DFT results

We ran PBE+U on Eu3Pd4Ge2Si2 (Immm) and found that its magnetic moment per atom is 1.95 μB per atom.
When SiGe (P3m1) is calculated with PBEsol0, the computed electronic band gap is 1.56 eV. In the lab, Si0.5Ge0.5 (alloy, amorphous) shows an optical gap of 1.45 eV (film, hydrogenated a-Si,Ge:H, about 50 at.% Ge, glow discharge, Tauc plot).
When BaSrHf2O6 (Fm-3m) is calculated with LDA (remark: without LO-TO splitting), the ω_max(Γ) is 863 cm⁻¹.
When Au is calculated with EAM (force field), the G_Hill is 27.54 GPa, the isotropic Young's modulus in the Voigt–Reuss–Hill (VRH) scheme is 78.33 GPa, the elastic stiffness constant C11 is 186.6 GPa, the elastic stiffness constant C12 is 157.5 GPa, the elastic stiffness constant C44 is 42.22 GPa and the ν_VRH is 0.422. As measured, it has a shear modulus of 28 GPa (hard), a Young's modulus of 78 GPa (isotropic), a C11 of 191 GPa (cubic, 298 K), a C12 of 163 GPa (single crystal, 300 K), a C44 of 45.4 GPa (single crystal, 0 K) and a Poisson's ratio of 0.44 (fcc).
When Na2CoNiO4 (Pc) is calculated with PBE+U, the magnetic moment per atom is 0.88 μB per atom.
When Hf2GeSiO8 (I-4m2) is calculated with HSE06, the computed electronic band gap is 6.78 eV.
We ran PBEsol on Pt3SSe5 (P3m1) (remark: doubtful: it includes the strain energy of another functional's geometry) and found that its ΔE_f is -0.40 eV per atom.
When Pb2RuSnO6 (P4/mmm) is calculated with PBE, the density of states within about 0.2 eV of the Fermi energy is 0.334 states/eV per atom, the spin polarisation in the vicinity of the Fermi level is 5.61 % and the highest spin moment of any atom is 0.907 μB.
When Os3NiSb3As5 (Pm) ((001) plane strained biaxially by -1%) is calculated with PBE, the atomic volume is 18.7 Å³ per atom.
When CoCu (Cm) is calculated with PW91 (remark: doubtful: it includes the strain energy of another functional's geometry), the ΔE_f is 0.16 eV per atom.
We ran rev-vdW-DF2 on AuBiNF (P3m1) and found that its computed electronic band gap is 0.59 eV.
When monoclinic BaBiO3 (C2/m) ((100) plane strained biaxially by +2%) is calculated with PET-OMAD-S (machine-learned potential), the atomic volume is 16.9 Å³ per atom. When unstrained BaBiO3 (C2/m) is measured, the volume is 16.35 Å³/atom (diffraction).